In experiments on Ni (Fm-3m), the volume is 10.94 Å³/atom (diffraction). We ran SevenNet-0 (machine-learned potential) on Ni and found that its average volume per atom is 10.8 A^3/atom.

When Cd2N2Sr (P-3m1) is calculated with WC, the average volume per atom is 16.1 A^3/atom.

When Cs2I6Ru (Fm-3m) is calculated with GGA-PBEsol, the average volume per atom is 38.8 A^3/atom.

When Al4Ga3InN8 (P3m1) is calculated with GGA-PBEsol, the average volume per atom is 11.4 A^3/atom.

When RbTe (P-62m) (external pressure of 0.5 GPa) is calculated with r²SCAN, the average volume per atom is 46.8 A^3/atom.

When Ag2NiGeSe4 (I-4) (no spin) is calculated with HSE, the average volume per atom is 23.7 A^3/atom.

We ran HSE06+D3 on As2CuO6 (P-1) (-1.6% uniaxial strain parallel to [010]) and found that its average volume per atom is 14.0 A^3/atom.

We ran r²SCAN on anti-Ruddlesden–Popper As2Ca4O (ε_biax = +0.75% in the (100) plane) and found that its average volume per atom is 23.0 A^3/atom.

In experiments on unstrained CsH (Fm-3m), the volume is 32.40 Å³/atom (diffraction). We ran PET-OMAD-S (machine-learned potential) on CsH (Pm-3m) (ε_biax = +2% in the (111) plane) and found that its average volume per atom is 26.6 A^3/atom.

When Rb2SnH5F (I4mm) is calculated with BEEF-vdW, the average volume per atom is 19.3 A^3/atom.

When As2Nb2P (Cm) is calculated with r²SCAN, the average volume per atom is 18.4 A^3/atom.

When CCoScSi (Pmc2_1) is calculated with r²SCAN, the average volume per atom is 13.6 A^3/atom.